Formula	Space group	Theory	Volume [Å³ per atom]	observed
Pr2CoRuO6	P21/c	r2SCAN+U	12.4	-
MgNiF5	C2/c	r2SCAN+U	11.5	-
monoclinic Na4Cu2S3	C2/m, No. 12	r²SCAN	24.2	-
monoclinic ZnGeI4	Pm, No. 6	r2SCAN+D4	38.2	-
orthorhombic RbLiO	Pnma, No. 62	r2SCAN+rVV10	16.5	volume 17.11 Å³/atom (diffraction)
orthorhombic K3PO4	Pmn21, No. 31	PBE	19.4	-
triclinic ReNCl5	P-1, No. 2	r2SCAN+rVV10	22.6	-
triclinic Ni6Sb2O11	P-1, No. 2	r2SCAN+U	11.0	-